Simulation summary

r2SCAN+rVV10 gives K2NaCaBr5 [Cmc21] a me* of 0.40 m_0.
r2SCAN meta-GGA predicts that Ti4NbCo5 [P4/mmm] has a heat of formation of -0.35 eV atom⁻¹.
r2SCAN meta-GGA predicts that BaMgAu2 [R-3m] has an interband ε2 at 0.5 eV of 49, an interband ε2 at 0.75 eV of 28, an interband ε2 at 1 eV of 23, an interband ε2 at 1.25 eV of 18, an interband ε2 at 1.5 eV of 11 and an interband ε2 at 2 eV of 10.
r2SCAN+rVV10 shifted to the HSE06 gap predicts that K2Ge3Cl8 [C2/m] has a principal refractive index at 589 nm (5° from a) of 1.98, a b-axis refractive index at 589 nm of 2.00 and a n(589 nm) nearly ⊥ ab of 2.03.
r2SCAN meta-GGA predicts that Ca4TiN4 [P-1] has a bulk modulus divided by modulus of rigidity of 2.00, a compressional wave velocity of 7.20 km/s, a transverse sound velocity of 3.95 km/s, an average speed of sound of 4.40 km/s, a Debye temperature θD of 523 K and a theoretical minimum κL of 1.3 W/(m K).
r2SCAN+rVV10 gives ordered Mg0.5Hg0.5Te [Pmn21] a mean Mg Bader volume of 7.7 Å^3, a mean Hg Bader volume of 29.7 Å^3 and a mean Te Bader volume of 49.4 Å^3.
r2SCAN+rVV10 gives C12H12CoN10O2 [Aea2] a net magnetization of 0.08 μB per atom.
r2SCAN meta-GGA gives Zr2Ti4Zn3N3 [C2/c] an ωp of 2.26 eV, a root-mean-square Fermi velocity of 2.40 ×10⁵ m/s, a ρ·λ of 25.5 ×10⁻¹⁶ Ω m², a min. plasma freq. of 1.85 eV, a highest plasma frequency ωp in any direction of 2.57 eV and a product of resistivity and electron mean free path along the most favourable axis of 21.2 ×10⁻¹⁶ Ω m².
r2SCAN meta-GGA gives V2Pd8As [Immm] a dNN(Pd–As) of 2.37 Å, a shortest Pd–Pd bond length of 2.66 Å and a dNN(V–Pd) of 2.69 Å.
r2SCAN meta-GGA predicts that ScCoAsH [P4/nmm] has a Co magnetic moment of 0.70 Bohr magnetons.
r2SCAN meta-GGA gives ScPt4In3 [I4/mmm] a hyperbolic window width of 0.00 eV and a mean ε2 over 800–2500 nm (interband only, no Drude term) of 52.
r2SCAN meta-GGA gives NaLiPuS3 [P21/m] an average volume per atom of 21.7 Å3/atom.
r2SCAN meta-GGA predicts that LaRh2Al3 [P6/mmm] has an interband ε2 at 3 eV of 6.5 and an interband ε2 at 5 eV of 7.8.
r2SCAN meta-GGA predicts that Rh2IrO6 [Pnnm] has a volume-specific absorption cross-section σ_abs/V of a small sphere in H₂O (400–700 nm) of 15 μm²/μm³ and a volume-specific absorption cross-section σ_abs/V of a small sphere in H₂O (700–1350 nm) of 9.9 μm²/μm³.
r2SCAN meta-GGA gives YbMnIrGe2 [I-4m2] a mean Yb Bader volume of 15.7 Å^3, a mean Mn Bader volume of 12.2 Å^3, a mean Ir Bader volume of 22.6 Å^3 and a mean Ge Bader volume of 18.5 Å^3.
r2SCAN meta-GGA gives Ag2Zn2Ga [P4/mbm] a 4p-projected electron count per Ga site in the occupied bands of 2.4 and a centroid of the occupied Ga 4p PDOS (EF = 0) of -3.46 eV.
r2SCAN meta-GGA predicts that TaV6W5 [Immm] has an electronic density of states N(EF) with SO coupling of 1.00 per eV per atom and an E_coh with spin-orbit coupling of 6.16 eV atom⁻¹.
r2SCAN meta-GGA predicts that Zr4RhN2 [Cmcm] has a hyperbolic window width of 0.00 eV and a mean ε2 over 800–2500 nm (interband only, no Drude term) of 40.
r2SCAN meta-GGA predicts that NaCu2AsS4 [I-42m] has an energy spacing of the two uppermost valence bands of 0.16 eV.
r2SCAN+rVV10 predicts that BiAuSeS [R3m] has a volumetric mass density of 7.21 g/cc.
r2SCAN meta-GGA gives Mo6GaGe [Pm-3] a shear modulus μ of 130 GPa, an elastic modulus (E) of 333 GPa, a Poisson ratio of 0.28, a volumetric mass density of 9.91 g/cc, a B of 248 GPa and a Ranganathan–Ostoja-Starzewski anisotropy index of 0.16.
r2SCAN+U gives CeFe2GeO6 [C2/m] a 5d-projected electron count per Ce site in the occupied bands of 1.5, a barycentre of the filled part of the Ce 5d band referenced to the valence band edge Ev of -4.30 eV, a 4f-projected electron count per Ce site in the occupied bands of 0.9, a barycentre of the filled part of the Ce 4f band referenced to the valence band edge Ev of -2.38 eV, a 3d-projected electron count per Fe site in the occupied bands of 6.2 and a barycentre of the filled part of the Fe 3d band referenced to the valence band edge Ev of -3.33 eV.
Experimentally, ScAlO3 (Pnma) has a bulk modulus of 218 GPa (isothermal equation of state from diffraction to 5.2 GPa). r2SCAN meta-GGA gives ScAlO3 [P21/m] a B0 of 160 GPa.
r2SCAN meta-GGA gives Mg2MnTaN4 [P2/m] an interband ε2 at 0.5 eV of 4.4, an interband ε2 at 0.75 eV of 2.7, an interband ε2 at 1 eV of 3.5, an interband ε2 at 1.25 eV of 3.7, an interband ε2 at 1.5 eV of 1.6 and an interband ε2 at 2 eV of 2.7.
r2SCAN meta-GGA predicts that ScTi2AlC [P4/mmm] has a reflectivity at 450 nm of 52 %, a reflectivity at 550 nm of 50 %, a reflectivity at 633 nm of 50 % and a reflectivity at 650 nm of 50 %.
r2SCAN meta-GGA predicts that BaMnPuO6 [P-31c] has a magnetisation μ0M of 0.42 T.
r2SCAN+U+rVV10 gives MoOF2 [Immm] an unsigned quadrupole coupling constant (QCC) of O of 0.520 MHz, a frequency of the uppermost O NQR line of 0.154 MHz, an electric field gradient (EFG) Vzz at fluorine nuclei of -8.72 ×10²¹ V/m² and a ηQ(F) of 0.91.
r2SCAN+SOC predicts that Sr2Ca3Bi4 [P21/c] has a bandgap (r2SCAN, SOC included) of 0.00 eV.
r2SCAN meta-GGA predicts that La4PdAu3 [Pmm2] has a mean net atomic charge of La from Bader analysis of 1.46 e, a mean net atomic charge of Pd from Bader analysis of -1.38 e and a mean net atomic charge of Au from Bader analysis of -1.49 e.
r2SCAN+rVV10 gives AgGe3Te4 [Imm2] a centroid of the occupied Te 5s PDOS (EF = 0) of -11.38 eV, a 5p-projected electron count per Te site in the occupied bands of 4.2 and a centroid of the occupied Te 5p PDOS (EF = 0) of -3.01 eV.
r2SCAN meta-GGA predicts that NpH3 [Cmc21] has an elastic stiffness constant C11 of 160 GPa, an elastic stiffness constant C12 of 37.6 GPa, an elastic stiffness constant C13 of 2.9 GPa, an elastic stiffness constant C22 of 160 GPa, an elastic stiffness constant C23 of 4.6 GPa and an elastic stiffness constant C33 of 163 GPa.
r2SCAN+rVV10 gives YBrCl2 [C2/m] a me* of 1.20 m_0.